First-principles data

PBEsol run on O8Si3Ti (P-4m2, #115), uniaxial strain ∥ [001]: +2%, transverse dimensions constant finished: calculated smallest direct gap = 4.161 eV
HSE06@PBE run on magnesium cadmium fluoride (MgCdF4) (Cmmm, #65), (001) in-plane biaxial strain of +0.5% finished: calculated smallest direct gap = 6.500 eV
PBE run on AlB2GaSb4 (Pmm2, #25) finished: volume = 25 Å³ per atom
PBEsol run on GePdPtSi (P4mm, #99) (remark: doubtful) finished: density of states within about 0.2 eV of the Fermi level = 0.175 states/eV per atom
PBE run on hafnium zirconium carbide (HfZrC2) (P4/mmm, #123), uniaxial strain ∥ [001]: +1%, transverse dimensions constant finished: density of states within about 0.2 eV of the Fermi level = 0.141 states/eV per atom, energy relative to the unstrained cell = 1.787 meV/atom, uniaxial stress, positive in tension = 4.550 GPa
PBE run on scandium indium oxide (ScIn3O6) (R32, #155), R32 site ordering, fraction of unlike pairs = 38% finished: energy relative to the R3 order = -0.575 meV/atom
r²SCANh run on zirconium hafnium oxide (ZrHfO4) (P21, #4), at the lattice parameters of ZrTiO4 finished: calculated band gap = 5.6 eV
PBE run on fluorite-type Al2Cu, (001) in-plane biaxial strain of -1.5% finished: lowest optical phonon at the zone centre (negative if imaginary) = 258.5 cm⁻¹
PBEsol run on rock-salt NbC (Fm-3m), +0.75% biaxial strain in the (001) plane finished: density of states within about 0.2 eV of the Fermi level = 0.375 states/eV per atom, mean Fermi velocity = 7.975 10⁵ m/s
PBEsol run on GeSi (P-3m1, #164) finished: volume = 21 Å³ per atom
PBEsol run on Mg2CeLa (Fm-3m), +1% biaxial strain in the (001) plane finished: volume = 29 Å³ per atom
r2SCAN run on magnesium zinc oxide (Mg3Zn5O8) (Pm, #6) (remark: doubtful: it includes the strain energy of another functional's geometry) finished: formation energy = -2.1 eV per atom
LDA run on rock-salt CaTe (Fm-3m) finished: calculated band gap = 1.3 eV [observed: optical gap = 4.1 eV]
SCAN run on TaCr3VN5 (Cm) finished: volume = 9 Å³ per atom
r2SCAN run on lanthanum titanium aluminum oxide (La3Ti2AlO9) (P4/mmm, #123), (100) in-plane biaxial strain of -1% finished: lattice constant c = 11.55 Å, density = 6.519 g/cm³, mean distance to the nearest neighbour = 2.068 Å, shortest distance from O to its first shell of neighbours = 1.827 Å, longest distance from O to its first shell of neighbours = 2.004 Å, strain normal to the (100) plane = 0.689 %
rev-vdW-DF2 run on Cd2Sc2O5 (P-3m1), at 4 GPa finished: calculated smallest direct gap = 1.598 eV